Simulation summary

[rVV10] BiSn2Sb3Te8 in Cm, monoclinic, neutral Sb vacancy (VSb) (site 2 of 3), 42-atom supercell: computed largest E_g near the Fermi energy = 0.283 eV, computed E_LUMO − E_HOMO = 0.000 eV
[TM] tetragonal HfSrO3 in I4/mcm, tetragonal, In incorporated on the Sr sublattice (InSr), 1 out of 8: computed largest E_g near the Fermi energy = 1.915 eV, computed E_LUMO − E_HOMO = 0.277 eV; vs expt.: undoped HfSrO3 (cubic perovskite, Pm-3m): band gap 6.1 eV
[HSE06 hybrid DFT] CuY3GeSe7 in P63, hexagonal: computed largest E_g near the Fermi energy = 2.098 eV, computed E_LUMO − E_HOMO = 2.098 eV
[HSE06 hybrid DFT] YInO3 in P63cm, Fe substituting for In, 1 in 6: computed largest E_g near the Fermi energy = 3.236 eV, computed E_LUMO − E_HOMO = 3.236 eV, net spin magnetization integrated over the cell = 5 μ_B, maximum atom-resolved spin moment = 4.105 μ_B; vs expt.: undoped YInO3 (P63cm): band gap 3.8 eV (powder, diffuse reflectance edge)
[HSE06 hybrid DFT] Ti3PbO7 in P21/m, monoclinic: computed largest E_g near the Fermi energy = 3.305 eV, computed E_LUMO − E_HOMO = 3.305 eV
[M06-SX] Ga4In4Se7Te in P1, triclinic, Tl incorporated on the In sublattice (TlIn) (site 1 of 4), 1 out of 8: computed largest E_g near the Fermi energy = 0.723 eV, computed E_LUMO − E_HOMO = 0.723 eV
[HSE06 hybrid DFT] kesterite ZnCu2GeS4 in I-4, tetragonal: computed largest E_g near the Fermi energy = 1.910 eV, computed E_LUMO − E_HOMO = 1.910 eV; vs expt.: band gap 2.11 eV (10 K, optical transmission)
[HSE06 hybrid DFT] CrScS3 in R-3, rhombohedral, Lu incorporated on the Sc sublattice (LuSc), 1 out of 6: computed largest E_g near the Fermi energy = 1.777 eV, computed E_LUMO − E_HOMO = 1.777 eV, net spin magnetization integrated over the cell = 18 μ_B, maximum atom-resolved spin moment = 3.037 μ_B
[DFT (PBEsol)] Al3GaAs2P2 in Pm, monoclinic, neutral P antisite on the Al site (PAl) (site 3 of 3), 32-atom supercell: computed largest E_g near the Fermi energy = 0.478 eV, computed E_LUMO − E_HOMO = 0.094 eV
[DD-r2SCANH] PdCaO3 in P6322, hexagonal, neutral Ca self-interstitial (Ca_i), 30-atom supercell: computed largest E_g near the Fermi energy = 1.350 eV, computed E_LUMO − E_HOMO = 0.000 eV, net spin magnetization integrated over the cell = 2 μ_B, maximum atom-resolved spin moment = 0.441 μ_B
[HSE06 hybrid DFT] Mg2Si2P3As in C2, monoclinic, S incorporated on the P sublattice (SP) (site 1 of 2), dopant: S, 6.67%: computed largest E_g near the Fermi energy = 1.920 eV, computed E_LUMO − E_HOMO = 0.000 eV
[r2SCAN0] V3Ba2O9 in P21, monoclinic, Hf incorporated on the vanadium sublattice (Hf_V) (site 3 of 3), 1 out of 6 (remark: doubtful): computed largest E_g near the Fermi energy = 4.744 eV